{"formula": "Ti3Ta", "sg": "#225", "xc": "PBE", "theoretical Eg [eV]": 0.00, "experiment": "Ti3Ta (phase not stated): band gap = 0 eV (a metal, no gap)"}
{"formula": "graphite (carbon)", "sg": "#194", "case": "(0001) in-plane biaxial strain of +1%", "xc": "r2SCAN+rVV10", "frequency of the lowest Γ-point optical mode (negative values denote imaginary frequencies) [cm-1]": 46.38}
{"formula": "GaTlZnO4", "sg": "#160", "xc": "PW91", "formation energy [eV atom⁻¹]": -1.43}
{"formula": "cesium thallium trichloride", "sg": "#225", "xc": "PBEsol", "harmonic average of the effective mass of holes over crystal directions [m0]": 0.574}
{"formula": "GaInPSb", "sg": "#25", "case": "(010) in-plane biaxial strain of +1.6%", "xc": "PET-MAD-S 1.6 (machine-learned potential)", "frequency of the lowest Γ-point optical mode (negative values denote imaginary frequencies) [cm-1]": 65.28}
{"formula": "tungsten diselenide", "case": "freestanding sheet", "xc": "r2SCAN", "VBM depth below vacuum [eV]": 5.34}
{"formula": "Zr2PbBaO6", "sg": "#8", "xc": "PBEsol", "electron effective mass m* [m0]": 0.66}
{"formula": "B2 RuAl", "sg": "Pm-3m", "xc": "PBEsol", "N(E) within ~0.2 eV of EF [states/eV per atom]": 0.778, "⟨vF⟩ [10⁵ m/s]": 5.671, "directionally averaged bare plasma frequency [eV]": 7.867, "product of resistivity and electron mean free path, averaged over directions [10⁻¹⁶ Ω m²]": 5.535}
{"formula": "monoclinic soda ash", "xc": "PET-OMAD-S (machine-learned potential)", "V/N [A^3/atom]": 11.5, "experiment": "volume = 11.39 Å³/atom (110 K, diffraction)"}
{"formula": "NaCsGeCl6", "sg": "F-43m", "xc": "PBEsol", "remark": "without LO-TO splitting", "top zone-centre optical mode [cm-1]": 313}
{"formula": "WNbS4", "sg": "#8", "case": "(100) in-plane biaxial strain of +2.4%", "xc": "PBE+D3(BJ)", "N(E) within ~0.2 eV of EF [states/eV per atom]": 0.430, "strain energy [meV atom⁻¹]": 16.00, "average in-plane stress (tensile positive) [GPa]": 5.922}
{"formula": "Ga2YLaO6", "sg": "#123", "case": "at the lattice parameters of LaYAl2O6", "xc": "PBE", "theoretical smallest direct gap [eV]": 3.627}
{"formula": "AlScCu2O4", "sg": "#164", "xc": "PBEsol", "remark": "without LO-TO splitting", "top zone-centre optical mode [cm-1]": 760}
{"formula": "Zn8Mn4Gd", "sg": "#139", "xc": "PBE+U", "V/N [A^3/atom]": 15.8}
{"formula": "SnSi4C5", "sg": "#160", "case": "+0.8% [0001] uniaxial strain", "xc": "GFN1-xTB (tight binding)", "V/N [A^3/atom]": 11.7}
{"formula": "minrecordite ZnCaC2O6", "xc": "r2SCAN+D3(BJ)-ATM", "ε(0)": 9.3}